First-principles data

Formula  Space group  Case  measured  Theory  Remark  top zone-centre optical mode [cm-1]
ordered ScTe₀.₅Se₀.₅  P6̄m2  -  -  PET-OMAD-S (machine-learned potential)  without LO-TO splitting  248
PtAlGe  F4̄3m  lattice fixed to that of PtAlSn  -  PBEsol  without LO-TO splitting  197
V₂Ir₃  Immm  pressurized to 12 GPa  -  PBEsol  without LO-TO splitting  290
Cd₅ZnSeS₃Te₂  Cm  -  -  HSE06  without LO-TO splitting  288
Cu3N  Pm-3m  -1.5% uniaxial strain along [111]  Cu3N (cubic anti-ReO3, Pm-3m): highest zone-centre phonon = 629.1 cm⁻¹ (film, FTIR reflectivity and transmissivity)  AM05  without LO-TO splitting  674
GaGeP  P3m1  -  -  r2SCAN  without LO-TO splitting  378
MgAg₃B  P6₃/mmc  -  -  PBEsol  without LO-TO splitting  471
Zn2CuAl3  P-3m1  -  -  PBEsol  without LO-TO splitting  264
Rb₃AgTe  P6₃/m  -  -  HSE12s  without LO-TO splitting  184
BaCdOS  P6₃mc  -  -  SevenNet-l3i5 (machine-learned potential)  without LO-TO splitting  486
InGa₆Sb₅As₂  R3m  -  -  PET-MAD-S 1.6 (machine-learned potential)  without LO-TO splitting  255
MoN₂ (molybdenum dinitride)  P6₃/mmc  pressurized to 5 GPa  -  r2SCAN  without LO-TO splitting  1154